{"formula": "CoCr2SnO6", "sg": "R3", "xc": "PBEsol+DMFT", "largest long-lived d-shell local moment in the paramagnetic state [Bohr magnetons]": 2.928, "largest instantaneous d-electron local moment [Bohr magnetons]": 3.061}
{"formula": "MgCd2ZnSe4", "sg": "P-42m", "xc": "DFT-PBEsol", "remark": "without LO-TO splitting", "highest optical phonon frequency at Γ [cm^-1]": 284}
{"formula": "VTa5C6", "sg": "C2/m, monoclinic", "xc": "DFT (LDA)", "remark": "doubtful: it includes the strain energy of another functional's geometry", "ΔEf [eV/atom]": -0.68}
{"formula": "C9H5N", "sg": "P-1, triclinic", "case": "P = 2 GPa", "xc": "r2SCAN+D3(BJ)", "harmonic average of the effective mass of holes over crystal directions [mₑ]": 2.827}
{"formula": "Al4GaP5", "sg": "I-4", "case": "on the lattice of Al4GaAs5", "xc": "PBEsol+D3", "remark": "doubtful", "average electron effective mass [mₑ]": 0.35}
{"formula": "NiTa2Cl12", "sg": "P-1, triclinic", "xc": "DFT-HSE06", "calculated band gap [eV]": 3.55}
{"formula": "C14H12O8S4", "sg": "P-1, triclinic", "case": "uniaxial ε_[100] = +3.6%, ε⊥ = 0", "xc": "r2SCAN+D3(BJ)", "remark": "doubtful", "average electron effective mass [mₑ]": 3.24}
{"formula": "C20H10N2", "sg": "P-1, triclinic", "case": "P = 4.5 GPa", "measured": "C20H10N2 (P-1) at ambient pressure: volume 10.24 Å³/atom (100 K, diffraction)", "xc": "r2SCAN+D4", "cell volume per atom [Å³/atom]": 8.3}
{"formula": "Cr2GaN", "sg": "R3m, rhombohedral", "case": "ferromagnetic (11-20) planes stacked antiferromagnetically", "xc": "DFT-r2SCAN", "net magnetic moment μ [μB/atom]": 0.00}
{"formula": "Sn5S2Se3", "sg": "I4/mmm, tetragonal", "xc": "DFT-r2SCAN", "cell volume per atom [Å³/atom]": 26.2}
{"formula": "brownmillerite Sr2Fe2O5", "sg": "Pbcm, orthorhombic", "case": "[010] axis strained uniaxially by +1.6%", "xc": "SevenNet-0 (machine-learned potential)", "energy difference ΔE with respect to the unstrained lattice [meV/atom]": 1.192, "stress along the uniaxial loading direction (positive for tension) [GPa]": 1.689}
{"formula": "Pr2Ti2O5S2", "sg": "I4/mmm, tetragonal", "xc": "DFT-PBEsol", "calculated band gap [eV]": 0.00}
{"formula": "moganite (SiO2)", "case": "under biaxial strain of -0.8% in the (010) plane", "measured": "unstrained SiO2 (hexagonal quartz-like): density 2.65 g/cm³", "xc": "DFT-r2SCAN", "lattice parameter a [Å]": 13.70, "b [Å]": 4.859, "cell parameter along the c axis [Å]": 8.654, "ρ [g/cc]": 2.671, "average nearest-neighbor distance [Å]": 1.611, "shortest bond length from O to its first coordination sphere [Å]": 1.610}
{"formula": "post-perovskite CaPtO3", "xc": "GLLB-SC", "average electron effective mass [mₑ]": 1.28}
{"formula": "ZnCoSe2", "sg": "P-4m2, tetragonal", "xc": "DFT (LDA)", "remark": "not the ground state", "net magnetic moment μ [μB/atom]": 0.64}
{"formula": "Hf3TeSeS4", "case": "sheet", "xc": "DFT-PBEsol", "remark": "doubtful", "average electron effective mass [mₑ]": 0.36}
{"formula": "Sc3SiS2", "sg": "Immm", "case": "+0.5% biaxial strain in the (001) plane", "xc": "PET-OMat-S (machine-learned potential)", "cell volume per atom [Å³/atom]": 18.8}
{"formula": "Rb2LiAgBr2Cl2", "sg": "Pmm2, orthorhombic", "xc": "PET-OMat-S (machine-learned potential)", "cell volume per atom [Å³/atom]": 31.4}
{"formula": "Sc2Bi2Sb2Te9", "sg": "Cm, monoclinic", "case": "P = 1 GPa", "xc": "r2SCAN+D3(BJ)", "maximum distance from Sc to its first-shell neighbors [Å]": 3.005, "(V − V0)/V0 [%]": -3.159}
{"formula": "PbZn4S3Se2", "sg": "R3m, rhombohedral", "xc": "DFT-HSE06", "ρ [g/cc]": 5.051, "average nearest-neighbor distance [Å]": 2.440, "lattice parameter a [Å]": 3.974, "cell parameter along the c axis [Å]": 52.13, "Pb-site bond length averaged over the 4 nearest neighbours [Å]": 2.827}
{"formula": "CoCl3", "sg": "C2/m, monoclinic", "xc": "rev-vdW-DF2", "bulk modulus B0 [GPa]": 30}
{"formula": "Ga2SiSe", "sg": "Aem2, orthorhombic", "xc": "MACE-MPA-0 (machine-learned potential)", "vt (polycrystal) [km/s]": 2.178, "elastic Debye temperature θD [K]": 253.2}
{"formula": "SrMnF6", "sg": "P312, trigonal", "xc": "SCAN", "cell volume per atom [Å³/atom]": 15.3}
{"formula": "GaB5N4P2", "sg": "P-6m2, hexagonal", "xc": "rev-vdW-DF2", "calculated direct band gap [eV]": 1.030}